First-principles data

DFT (PBE) gives wurtzite gallium nitride [P6$_{3}$mc] (remark: without LO-TO splitting) a highest zone-center phonon of 654 cm⁻¹. When it is measured, the highest zone-centre phonon is 692 cm⁻¹ (300 K, inelastic x-ray scattering). PET-OMat-S (machine-learned potential) predicts that RuNiAl2 [P4/mmm] (+2% biaxial strain in the (001) plane) (remark: without LO-TO splitting) has a highest zone-center phonon of 396 cm⁻¹. DFT (PBE) predicts that monoclinic ordered Si$_{0.5}$Ge$_{0.5}$ [Cm] (remark: without LO-TO splitting) has a highest zone-center phonon of 466 cm⁻¹. Experiment gives Si0.5Ge0.5 (diamond-type random alloy, Fd-3m) a highest zone-centre phonon of 490 cm⁻¹ (film, 300 K, Raman scattering). MACE-MPA-0 (machine-learned potential) gives trigonal MgCoO$_{2}$ [P3m1] (remark: not the ground state; without LO-TO splitting) a highest zone-center phonon of 548 cm⁻¹. PBE+D3(BJ) predicts that CsCl-type cesium fluoride (remark: without LO-TO splitting) has a highest zone-center phonon of 78 cm⁻¹. In the lab, CsF (Fm-3m) shows a highest zone-centre phonon of 127 cm⁻¹ (film, far-infrared transmission). SevenNet-l3i5 (machine-learned potential) gives MoSi2-type Hf$_{2}$Cu (remark: without LO-TO splitting) a highest zone-center phonon of 154 cm⁻¹. DFT-LDA gives HfTe2 [P-3m1] (remark: without LO-TO splitting) a highest zone-center phonon of 186 cm⁻¹. DFT (PBEsol) predicts that orthorhombic ordered Mg$_{0.5}$Zn$_{0.5}$O [Pmn2$_{1}$] (-1% equibiaxial strain in (001)) (remark: without LO-TO splitting) has a highest zone-center phonon of 592 cm⁻¹. MEAM (force field) gives LiMg [P-6m2] (+1.5% biaxial strain in the (10-10) plane) (remark: doubtful; without LO-TO splitting) a highest zone-center phonon of 250 cm⁻¹. PET-OMat-S (machine-learned potential) gives spinel magnesium thioaluminate (remark: without LO-TO splitting) a highest zone-center phonon of 413 cm⁻¹. DFT (PBEsol) predicts that L10 CoNi (P = 10 GPa) (remark: without LO-TO splitting) has a highest zone-center phonon of 309 cm⁻¹. DFT (PBEsol) predicts that L10 AuCu [P4/mmm] (remark: without LO-TO splitting) has a highest zone-center phonon of 215 cm⁻¹. DFT (PBE) gives cubic KBH4 [F-43m] (-2% uniaxial strain along [110]) (remark: without LO-TO splitting) a highest zone-center phonon of 2351 cm⁻¹. Measurements on unstrained KBH4 (Fm-3m) find a highest zone-centre phonon of 2312 cm⁻¹ (powder, 295 K, Raman). rigid-ion Morse (force field) predicts that orthorhombic SnGe$_{2}$O$_{6}$ [C222] (remark: without LO-TO splitting) has a highest zone-center phonon of 1036 cm⁻¹. DFT (PBEsol) predicts that Mg2CdZnO4 [P3m1] (-1% biaxial strain in the (11-20) plane) (remark: without LO-TO splitting) has a highest zone-center phonon of 619 cm⁻¹. SevenNet-l3i5 (machine-learned potential) predicts that Sr2SeSO2 [R3m, rhombohedral] (remark: without LO-TO splitting) has a highest zone-center phonon of 757 cm⁻¹.